{"compound": "Sc2Zr2N3", "space_group": "C2/m", "system": "(31-1) surface", "method": "r2SCAN", "γ_surf [J/m^2]": 1.43}
{"compound": "La2ZnO4", "space_group": "Pnma", "system": "(001) surface", "method": "r2SCAN+D4", "γ_surf [J/m^2]": 1.03}
{"compound": "Hg2CdSe2S", "space_group": "Cm", "method": "HSE06", "calculated band gap [eV]": 0.52}
{"compound": "HfZr2N4", "space_group": "Pnma", "method": "r2SCAN", "volume [Å³/atom]": 11.7}
{"compound": "FeWN2", "space_group": "P63/mmc", "system": "double counting: following, kelvin: 600", "method": "PBEsol+DMFT at 600 K", "magnetic-ion share of the DMFT DOS at the gap edge where that share is smaller (0 if gapless or if a wide band sets the gap) [%]": 68}
{"compound": "MgZn2-type ZrTc2", "method": "PBEsol", "density ρ [g/cm³]": 9.54, "ΔE vs. competing phases [meV/atom]": -40, "total density of states (TDOS) at EF [per eV per atom]": 1.01}
{"compound": "ThTiSi3", "space_group": "P6_3/mmc", "method": "r2SCAN", "net magnetization [Bohr magnetons per atom]": 0.00}
{"compound": "TiIn31P32", "space_group": "P-43m", "method": "r2SCAN", "remark": "the magnetic order is undecided", "net magnetization [Bohr magnetons per atom]": 0.02}
{"compound": "NdTa2N4", "space_group": "Cmcm", "method": "r2SCAN", "G-modulus [GPa]": 156, "modulus of elasticity [GPa]": 391}
{"compound": "Li6Ba2Mg", "space_group": "C2/m", "method": "r2SCAN+rVV10", "K0 [GPa]": 13}
{"compound": "LaMg2ZnP3", "space_group": "P63/mmc", "method": "HSE06", "calculated band gap [eV]": 1.09}
{"compound": "OsMo7Se16", "space_group": "P1", "method": "r2SCAN+rVV10", "net magnetization [Bohr magnetons per atom]": 0.00}
{"compound": "Zr2Ni3Si", "space_group": "P6_3/mmc", "system": "(20-23) facet, spin polarisation off", "method": "r2SCAN", "γ_surf [J/m^2]": 2.14}
{"compound": "Y6Zn23", "space_group": "Fm-3m", "method": "r2SCAN", "volume [Å³/atom]": 17.1}
{"compound": "ScHfSi2", "space_group": "Amm2", "method": "r2SCAN, for its lowest face", "surface energy [J/m^2]": 1.49, "electron work function [eV]": 4.13}
{"compound": "Cu2CdSnSe3S", "space_group": "Cm", "method": "r2SCAN+rVV10", "density ρ [g/cm³]": 5.58, "ΔE vs. competing phases [meV/atom]": 15, "E_coh [eV/atom]": 3.47}
{"compound": "YMgGa", "space_group": "P-62m", "method": "r2SCAN+rVV10", "G-modulus [GPa]": 55, "modulus of elasticity [GPa]": 129}
{"compound": "In5Bi2Te", "space_group": "I4/mcm", "method": "RPBE", "remark": "on (110)", "potential of zero charge (RPBE) [V]": -0.90, "EDL capacitance calculated with the RPBE functional [μF/cm²]": 19.3}
{"compound": "Mg5Ag3", "space_group": "I4/mcm", "system": "(211) facet", "method": "r2SCAN", "work function [eV]": 3.61}
{"compound": "RbKTeO4", "space_group": "Ama2", "method": "r2SCAN", "net magnetization [Bohr magnetons per atom]": 0.00}
{"compound": "PdAl35N36", "space_group": "P3m1", "method": "HSE06", "calculated band gap [eV]": 2.01}
{"compound": "ferroelectric orthorhombic hafnium oxide", "method": "HSE06", "calculated smallest valence-to-conduction band separation at the same k-point [eV]": 6.33, "calculated band gap with SOC [eV]": 6.05, "measured": "HfO2 (monoclinic, P21/c): smallest direct gap = 5.61 eV (powder, 300 K, diffuse reflectance); HfO2 (phase not stated): band gap = 5.68 eV (approximate value)"}
{"compound": "Sr2Cr2F10·H2O", "space_group": "Cmce", "method": "r2SCAN+U", "remark": "the magnetic order is undecided", "net magnetization [Bohr magnetons per atom]": 0.00}
{"compound": "Li4Mn2Si3O10", "space_group": "C2/c", "method": "r2SCAN+U", "G-modulus [GPa]": 45, "modulus of elasticity [GPa]": 115}
{"compound": "In3(PO4)2", "space_group": "I-43d", "method": "HSE06", "calculated smallest valence-to-conduction band separation at the same k-point [eV]": 4.56, "calculated band gap with SOC [eV]": 4.55, "density ρ [g/cm³]": 5.04, "ΔE vs. competing phases [meV/atom]": -3, "measured": "In3(PO4)2 (cubic): density = 5.12 g/cm³ (calculated from X-ray cell)"}
{"compound": "Cs3Bi7Se12", "space_group": "Cm", "method": "HSE06", "calculated smallest valence-to-conduction band separation at the same k-point [eV]": 1.14, "calculated band gap with SOC [eV]": 0.53}
{"compound": "La3NiZn3", "space_group": "Cmcm", "method": "r2SCAN", "remark": "the magnetic order is undecided", "site magnetic moment (max.) [μ_B]": 0.07, "magnetization [T]": 0.02, "abs(P(EF)) [%]": 7}
{"compound": "CoAl2", "space_group": "Fm-3m", "system": "(111) surface, no spin", "method": "r2SCAN", "γ_surf [J/m^2]": 1.57}
{"compound": "Ti2Ge3Si", "space_group": "Pmma", "system": "interstitial Co", "method": "r2SCAN", "binding energy Eb of one inserted Co atom [eV]": -0.36, "effective volume of one added cobalt atom [Å3]": 12.4, "total magnetic moment of the cell with one extra Co atom relative to the pristine cell [μ_B]": 0.00}
{"compound": "Mg2ScCr3S8", "space_group": "R-3m", "method": "r2SCAN", "G-modulus [GPa]": 33, "modulus of elasticity [GPa]": 87}
{"compound": "ThFe5Al7", "space_group": "Imm2", "method": "r2SCAN", "net magnetization [Bohr magnetons per atom]": 0.00}
{"compound": "NaHgGe", "space_group": "P21/c", "system": "(11-1) surface", "method": "r2SCAN", "work function [eV]": 3.59}